DFT results

crystal  space group  theory  mean atomic volume [Å^3/atom]  expt.
CeB4  No. 127  r²SCAN  10  volume 10.62 Å³/atom (diffraction)
AgFe2AsO6  C2  PBE  16  -